Simulation summary

* ZnSnO3 [Pnma]: SevenNet-l3i5 (machine-learned potential) atomic volume 11.5 Å^3/atom
* trigonal MgS2Se2Zn3 [P3m1], [1-100] axis strained uniaxially by +2%: SevenNet-0 (machine-learned potential) atomic volume 22.9 Å^3/atom
* orthorhombic Ba4Co2O9Sb2 [Fmmm]: PBE+U atomic volume 17.5 Å^3/atom
* wurtzite indium monophosphide: PW91 atomic volume 26.8 Å^3/atom; vs measured: InP (F-43m): volume 25.27 Å³/atom (diffraction)
* trigonal SSeTeZn3 [P3m1], biaxially strained by +1.5% in the (0001) plane: DFT (PBE) atomic volume 24.8 Å^3/atom
* Pt2Ni3Cu5 [C2/m], +1.5% uniaxial strain along [100]: PET-OMat-S (machine-learned potential) atomic volume 12.4 Å^3/atom
* hexagonal germanium carbide [P63/mmc], P63/mmc starting geometry: rev-vdW-DF2 atomic volume 18.1 Å^3/atom
* trigonal CsI2In [P-3m1]: DFT (PBE) atomic volume 51.8 Å^3/atom
* rhombohedral AlInPSb [R3m]: CHGNet 0.3.0 (machine-learned potential) (remark: doubtful: it relaxed to a cell whose proportions differ from the given one's by over 8%) atomic volume 26.4 Å^3/atom
* rhombohedral PtTe [R-3m], biaxially strained by +0.5% in the (0001) plane: vdW-DF-cx atomic volume 23.1 Å^3/atom; vs measured: unstrained PtTe (R-3m): volume 22.65 Å³/atom (diffraction)
* tetragonal Fe2NaO4Sc [P4/mmm]: PET-OMat-S (machine-learned potential) atomic volume 12.1 Å^3/atom
* monoclinic Al3As2P [Cm]: PET-MAD-S 1.6+D3(BJ) (machine-learned potential) atomic volume 21.8 Å^3/atom
* orthorhombic Au4SSe [Amm2]: DFT (PBE) (remark: doubtful) atomic volume 25.8 Å^3/atom
* trigonal AlAs3GaIn [P3m1]: DFT (PBE) atomic volume 25.6 Å^3/atom
* TaNb2VO10 [Pm], +2% uniaxial strain along [010]: PET-MAD-S 1.6 (machine-learned potential) atomic volume 13.6 Å^3/atom
* marcasite-type nickel diantimonide, biaxially strained by -1.6% in the (010) plane: DFT (PBEsol) atomic volume 20.2 Å^3/atom; vs measured: unstrained NiSb2 (Pnnm): volume 19.00 Å³/atom (diffraction)
* monoclinic Ge3Si [Cm], biaxially strained by +3% in the (001) plane: DFT (PBEsol) atomic volume 23.1 Å^3/atom
* orthorhombic In2P2Pb [Cmcm], [100] axis strained uniaxially by +0.8%: DFT (PBEsol) atomic volume 24.4 Å^3/atom
* InGaNSb [Pmm2]: DFT (PBE) atomic volume 21.7 Å^3/atom
* tetragonal H5K3Zn [I4/mcm], biaxially strained by +0.75% in the (001) plane: DFT (PBEsol) atomic volume 16.7 Å^3/atom; vs measured: unstrained H5K3Zn (I4/mcm): volume 17.83 Å³/atom (diffraction)
* thortveitite-type cadmium diarsenate, [001] axis strained uniaxially by -3.6%: MACE-MPA-0 (machine-learned potential) atomic volume 14.4 Å^3/atom; vs measured: unstrained Cd2As2O7 (C2/m): volume 13.55 Å³/atom (293 K, diffraction)
* orthorhombic GeSi3Sn2 [Imm2], [010] axis strained uniaxially by +1%: DFT (PBEsol) atomic volume 25.0 Å^3/atom
* TiSi [Cmmm]: DFT (PBE) atomic volume 14.6 Å^3/atom
* InGa2N3 [P63mc]: GFN1-xTB (tight binding) atomic volume 14.3 Å^3/atom
* fluorite-type Al2Cu [Fm-3m], biaxially strained by -0.5% in the (111) plane: DFT (PBEsol) atomic volume 15.6 Å^3/atom; vs measured: unstrained Al2Cu (I4/mcm): volume 14.96 Å³/atom (diffraction)
* monoclinic N3Ti2Zr [C2/m], ordered, space group Immm: PET-OMat-S (machine-learned potential) atomic volume 10.6 Å^3/atom
* monoclinic AsGaInP [Pm], biaxially strained by +1.5% in the (100) plane: DFT (PBEsol) atomic volume 24.5 Å^3/atom
* monoclinic Bi6Se2Te7 [C2/m]: rev-vdW-DF2 atomic volume 33.7 Å^3/atom
* orthorhombic CaCuOS [Pmmm]: DFT (PBEsol) atomic volume 16.0 Å^3/atom
* monoclinic AlInN6Sc4 [C2/m], [010] axis strained uniaxially by +1%: DFT (PBEsol) atomic volume 11.0 Å^3/atom
* rhombohedral Ba2P [R-3m]: PBE+D3(BJ) atomic volume 47.6 Å^3/atom
* tetragonal tin(II) oxide, relaxed from Cmce: vdW-DF atomic volume 21.2 Å^3/atom; vs measured: volume 17.46 Å³/atom (diffraction)